Simulation summary

| compound | space group | case | functional | remark | result | measured |
|---|---|---|---|---|---|---|
| trigonal TiMoC | P3m1 | - | DFT (r2SCAN) | doubtful: the cell is unstable against strain in DFT | elastic constant C44 39.88 GPa; Poisson's ratio (Hill average) 0.368; longitudinal speed of sound in a polycrystal 6.824 km/s; transverse speed of sound in a polycrystal 3.114 km/s; elastic Debye temperature 449.7 K | - |
| zinc-blende BeS | F-43m | - | PET-MAD-S 1.6 (machine-learned potential) | - | volume 14.4 Å³/atom | - |
| delta-Al<sub>3</sub>Ni<sub>2</sub> | - | ε_[0001] = +2%, uniaxial | WC | - | density of states within about 0.2 eV of the Fermi level 0.260 states/eV per atom | - |
| rutile tungsten dioxide | P4<sub>2</sub>/mnm | - | DFT (PBE) | - | volume 11.3 Å³/atom | WO2 (P21/c): volume 11.09 Å³/atom (diffraction) |